Simulation summary

formula & space group & system & method & volume [Å³ per atom] & experimental value \\
\hline
Sc2InHf2N5 & R-3m & -1% uniaxial strain along [11-20] & DFT (PBE) & 13.0 & - \\
In2Ga2AsSb3 & Cm & +1% biaxial strain in the (001) plane & PET-OMat-S+D3(BJ) (machine-learned potential) & 30.5 & - \\
rhombohedral Sc₂Ag₅Al & R-3m & -2% [11-20] uniaxial strain & DFT (PBE) & 18.3 & - \\
monoclinic yttrium niobate & - & - & DFT (PBEsol) & 12.1 & volume = 12.22 Å³/atom (diffraction) \\
Hf3Nb5C2N6 & Amm2 & -1% biaxial strain in the (001) plane & PET-OMAD-S (machine-learned potential) & 10.9 & - \\
Lu₂Zr₂O₇ pyrochlore & - & - & DFT (r2SCAN) & 12.8 & - \\
tetragonal HfZrSi₂O₈ & P-4m2 & - & DFT (PBE) & 10.5 & - \\
tetragonal YNi₂F₈ & I-42m & - & PBE+U & 12.1 & - \\